First-principles data

Stillinger-Weber (force field) run on HgZnTe2 in P63mc finished: isotropic shear modulus μ (Hill approximation) = 17.08 GPa, E_Hill = 45.82 GPa, elastic stiffness constant C11 = 77.63 GPa, elastic stiffness constant C12 = 38.71 GPa, elastic stiffness constant C13 = 32.90 GPa, elastic stiffness constant C33 = 69.34 GPa
DFT-LDA run on WMoS2Te2 in #187 (remark: doubtful) finished: isotropic shear modulus μ (Hill approximation) = 43.92 GPa, E_Hill = 104.2 GPa, elastic stiffness constant C11 = 203.5 GPa, elastic stiffness constant C12 = 45.08 GPa, elastic stiffness constant C13 = 12.86 GPa, elastic stiffness constant C33 = 55.25 GPa
PET-MAD-S 1.6 (machine-learned potential) run on Cd5Pb3Te8 in #8 finished: isotropic shear modulus μ (Hill approximation) = 9.23 GPa, E_Hill = 24.71 GPa, νH = 0.339, aggregate compressional wave velocity VP = 2.440 km/s, transverse elastic wave velocity in the polycrystal = 1.205 km/s, Debye temperature ΘD from the average sound velocity = 122.0 K
DFT-LDA run on SrTiO3 (strontium titanate) in #221, constrained to the SrZrO3 lattice finished: isotropic shear modulus μ (Hill approximation) = 74.95 GPa, E_Hill = 172.3 GPa, elastic stiffness constant C11 = 156.1 GPa, elastic stiffness constant C12 = 44.71 GPa, elastic stiffness constant C44 = 91.44 GPa [experimental value: unstrained SrTiO3 (perovskite, Pm-3m): shear modulus = 116.78 GPa (298 K, Hill average of single-crystal elastic constants, ultrasonic pulse)]
DFT-LDA run on ordered CdSe0.5Te0.5 in #160 finished: isotropic shear modulus μ (Hill approximation) = 15.35 GPa, E_Hill = 41.75 GPa, elastic stiffness constant C11 = 74.40 GPa, elastic stiffness constant C12 = 39.13 GPa, elastic stiffness constant C13 = 35.09 GPa, elastic stiffness constant C33 = 79.19 GPa
MACE-MPA-0 (machine-learned potential) run on Pb2SnTiO6 in P4/mmm finished: isotropic shear modulus μ (Hill approximation) = 80.79 GPa, E_Hill = 207.7 GPa, elastic stiffness constant C11 = 274.1 GPa, elastic stiffness constant C12 = 109.2 GPa, elastic stiffness constant C13 = 106.1 GPa, elastic stiffness constant C33 = 259.1 GPa
PET-OMat-S (machine-learned potential) run on In6AlSb2As5 in #8 finished: isotropic shear modulus μ (Hill approximation) = 24.51 GPa, E_Hill = 62.37 GPa, νH = 0.272, calculated Vickers hardness (empirical relation) = 3.701 GPa, aggregate compressional wave velocity VP = 3.881 km/s, transverse elastic wave velocity in the polycrystal = 2.171 km/s
MACE-MPA-0 (machine-learned potential) run on Hf5As5O2 in #12 finished: isotropic shear modulus μ (Hill approximation) = 50.22 GPa, E_Hill = 132.6 GPa, νH = 0.320, aggregate compressional wave velocity VP = 4.252 km/s, transverse elastic wave velocity in the polycrystal = 2.188 km/s, Debye temperature ΘD from the average sound velocity = 283.0 K
r2SCAN+rVV10 run on hexagonal diamond Si in P63/mmc finished: isotropic shear modulus μ (Hill approximation) = 67.94 GPa, E_Hill = 165.9 GPa, relative energy (diamond lattice taken as zero) = 12.96 meV atom⁻¹, νH = 0.221, calculated Vickers hardness (empirical relation) = 10.26 GPa [experimental value: Si (Fd-3m): shear modulus = 66.6 GPa (isotropic aggregate from single-crystal data), Young's modulus = 170 GPa, Poisson's ratio = 0.279, Vickers hardness = 12 GPa]
MACE-MPA-0 (machine-learned potential) run on Ni2Cu3Al3 in #187 finished: isotropic shear modulus μ (Hill approximation) = 53.62 GPa, E_Hill = 141.3 GPa, elastic stiffness constant C11 = 211.1 GPa, elastic stiffness constant C12 = 117.0 GPa, elastic stiffness constant C13 = 60.02 GPa, elastic stiffness constant C33 = 269.4 GPa
r²SCAN run on Sr3MgO4 in #123 finished: isotropic shear modulus μ (Hill approximation) = 61.71 GPa, E_Hill = 152.4 GPa, elastic stiffness constant C11 = 176.8 GPa, elastic stiffness constant C12 = 60.61 GPa, elastic stiffness constant C13 = 50.47 GPa
r2SCAN+SOC run on cesium tin(IV) iodide double perovskite finished: isotropic shear modulus μ (Hill approximation) = 5.37 GPa, E_Hill = 13.68 GPa, elastic stiffness constant C11 = 14.64 GPa, elastic stiffness constant C12 = 7.79 GPa, elastic stiffness constant C44 = 7.26 GPa, νH = 0.274